formula, symmetry, case, functional, result, experiment
tetragonal CdIn2GeN4, I-42m, -, HSE06 with spin-orbit coupling, relative weight of the Rashba component in the HSE06 conduction-band-edge spin texture 0.00 %; valley splitting at the valence band maximum (HSE06) 0.000 meV; HSE06+SOC band gap indirectness (E_dir − Eg) 0.00 eV, -
cubic Sc12Ni6Bi, Im-3, -, r2SCAN, formation energy -0.4 eV/atom, -
tetragonal TaW7, P4/mmm, (102) surface, r²SCAN+rVV10, surface energy γ 4.1 J/m², -
chalcopyrite copper indium diselenide, -, -, HSE06, calculated VBM–CBM gap 0.8 eV, band gap 1.05 eV (optical absorption)
monoclinic BiInO2, P2_1/m, element: O, "HSE06, with a core hole and no reference", mean O 1s BE (HSE06 with a core hole) 528.95 eV, -
LuAlB4, Pbam, -, r2SCAN, second-highest principal plasma energy divided by the highest 0.61; planar-surface αs 45 %; luminous transmittance in daylight (10 nm film) 42.3 %; localized surface plasmon resonance quality factor −ε1/ε2 at 555 nm 0.00; reflectance at 555 nm 46 %; reflectance contrast between polarisations at 555 nm 32 points, -
tetragonal YPd2O4, I4_1/a, -, r2SCAN, volumetric mass density 7.34 g/cm³; E_hull (compound itself excluded from the hull) -20 meV/atom; cohesive energy 5.18 eV/atom; N(EF) 0.34 per eV per atom, -
trigonal CaZn2P2, P-3m1, -, r²SCAN+rVV10, volume per atom 19 Å^3/atom, volume 19.31 Å³/atom (diffraction)
CaRuGe, P4/nmm, -, "r²SCAN, from the optical spectrum", conduction-electron plasma energy 2.21 eV, -
orthorhombic Ba2Sc2O5, Ima2, -, "r²SCAN with independent particles and HSE06's gap, at 589 nm", optical birefringence at λ = 589 nm (provided ħω is below the direct bandgap) 0.023; n at 589 nm (for ħω < direct Eg) 1.98, -
monoclinic lanthanum vanadate (LaVO4), P2_1/c, -, r2SCAN, shear modulus of elasticity 42 GPa; Young's modulus of elasticity 112 GPa, -
LiSrCd4, P-6m2, -, r2SCAN, formation energy -0.3 eV/atom, -
trigonal BiSiTe3, P-31m, -, phonons at Γ and the response to a field (r²SCAN+rVV10), zero-frequency dielectric constant ε(0) given to AMSET 25.9; effective polar phonon energy 15 meV, -
half-Heusler HfNiSn, F-43m, -, r2SCAN, volumetric mass density 10.57 g/cm³; E_hull (compound itself excluded from the hull) -197 meV/atom; cohesive energy 5.45 eV/atom, "density 10.5 g/cm³ (AgAsMg type, powder, X-ray density)"
tetragonal CaCdSn2As4, I-4, -, Boltzmann equation in r²SCAN+rVV10, "off-diagonal fraction κOD/κL at 300 K (BTE, r2SCAN) 11.02 %; r2SCAN Boltzmann-transport lattice thermal conductivity anisotropy (highest/lowest direction) at 300 K 1.21; κ_lat along the lowest-conductivity axis (T = 300 K, BTE, r²SCAN) 1.03 W/(m·K); mean relative phonon linewidth at 300 K (BTE, r2SCAN) 3.13 %; direction-averaged lattice thermal conductivity κL at 300 K from dispersion-corrected r2SCAN 1.18 W/(m·K)", -
rhombohedral ZnGaAsS, R3m, -, perturbation theory (r²SCAN), AMSET input high-frequency relative permittivity 8.0, -